Computed values

Within hybrid DFT (HSE06), ordered CdTe0.5S0.5 (P-4m2) is found to have a computed bandgap of 1.38 eV. Experiment gives CrSb (P63/mmc) an ordered moment of 2.7 μB (B8_1 (NiAs type), for Cr, given as 2S, below Neel point, neutron diffraction). Within DFT (r2SCAN), NiAs-type CrSb is found to have a maximum local magnetic moment of 3.24 Bohr magnetons, a magnetization of 0.00 T, an unsigned degree of spin polarisation at E_F of 0.00 % and an energy advantage of parallel spin alignment over the best alternative arrangement of -80 meV per magnetic atom. Within r²SCAN+rVV10, stannite Cu2CdSnS4 (I-42m) is found to have a cell volume per atom of 20.9 Å3/atom. Within r²SCAN, for the best-conducting or the mean polarisation, Y3Zr2N4 (P-3m1) (remark: above a zero of ε1 at 2.71 eV that is too damped to count) is found to have an E_pl of the lowest plasmon mode (best-conducting or average polarization) of 13.95 eV. ScInS3 (Cmc2_1) was studied in r²SCAN+rVV10, where its density equals 3.65 g/cm3, its ΔE vs. competing phases equals 52 meV atom⁻¹ and its cohesion energy equals 4.66 eV atom⁻¹. In experiments on Cr2P2O7 (C2/c), the volume is 11.83 Å³/atom (140 K, diffraction). Within r²SCAN+U, Cr2P2O7 (C2/m) is found to have a cell volume per atom of 11.7 Å3/atom. Within an optimally tuned hybrid (PBE-based, with a spin-orbit correction), hexagonal La2O2S (P-3m1) is found to have a computed lowest direct band gap minus fundamental band gap from the optimally tuned hybrid of 0.34 eV. Ca2V2O7 (P-1) was studied in DFT (r2SCAN), where its bulk modulus B_0 equals 76 GPa. Within DFT (r2SCAN), Y2GeSe (R-3m) is found to have a magnetization M of 0.00 Bohr magnetons per atom. Within DFT (r2SCAN), SrSc2Se4 (Fd-3m) is found to have an electron effective mass in the lightest direction of 0.77 m₀, a maximum directional electron effective mass of 0.77 m₀, a vertical energy gap from the conduction band edge to the next band up of 0.00 eV, a minimum interband spacing to the next-higher band over near-edge electron states of 0.00 eV, an energy separation between the CBM and the opposite-spin conduction band edge of 0.00 eV and a smallest principal effective mass of holes of 2.55 m₀. A (11-22)-oriented surface of Ti5Sn3O (P6_3/mcm) was studied in DFT (r2SCAN), where its electron work function equals 4.01 eV. Within r²SCAN+U, VWO4 (C2/m) is found to have a shear modulus of 50 GPa and a modulus of elasticity in tension of 137 GPa. Rb2Pb4O7 (P-1) was studied in hybrid DFT (HSE06), where its computed direct gap E_g^dir equals 2.12 eV, its density equals 7.34 g/cm3 and its ΔE vs. competing phases equals -11 meV atom⁻¹. Within r²SCAN's bands fitted to HSE06's (with spin-orbit coupling), BaAg2SnS4 (I222) is found to have a band-gap energy of the bands employed, from HSE06 with spin-orbit coupling (SOC) of 1.32 eV. As measured, V2O5 (Pmmn) has a volume of 12.91 Å³/atom (diffraction). shcherbinaite (V2O5) was studied in r²SCAN+U, where its cell volume per atom equals 12.8 Å3/atom. Within DFT (r2SCAN), Sr3Ga4 (Immm) is found to have a width of the hyperbolic energy window of 0.00 eV, a metric chroma (C*) of 5, a CIE 1976 lightness (L*) of 73.6, an a* of 3, a b* of 4 and a lowest principal plasma energy of 2.02 eV.